DFT results

intermetallic TaRe3 [Pm-3m] (no spin) was studied in r²SCAN, where its density equals 19.77 g cm⁻³, its E_coh equals 7.57 eV/atom and its DOS at E_F equals 0.92 per eV per atom. As measured, TaRe3 (I-43m) has a density of 19.3 g/cm³ (approximate).
Within r²SCAN, Cs3TaS4 (cesium tantalum sulfide) [Cmc21] is found to have a cell volume per atom of 38 Å³/atom. Measurements on Cs3TaS4 (Pnma) find a volume of 35.46 Å³/atom (153 K, diffraction).
Y2GeI2 [P-3m1] was studied in r2SCAN+rVV10, where its cell volume per atom equals 33 Å³/atom.
Within r²SCAN, sodium tetrafluoroborate (NaBF4) [P6222] is found to have a bulk modulus of 27 GPa.
Within r2SCAN+U, MnFeO3 (manganese iron oxide) [Cc] is found to have a density of 5.16 g cm⁻³ and a ΔE vs. competing phases of 32 meV per atom. Measurements on MnFeO3 (bixbyite, Ia-3) find a density of 4.945 g/cm³.
Within r²SCAN, intermetallic LaIrIn2 [Cmcm] is found to have a shear modulus G of 27 GPa and a Young modulus of 74 GPa.
Sc3ZrAs3S [P4/mmm] was studied in r²SCAN, where its cell volume per atom equals 20 Å³/atom.
Mg(BF4)I [C2/c] was studied in r²SCAN, where its ΔE vs. competing phases equals 57 meV per atom.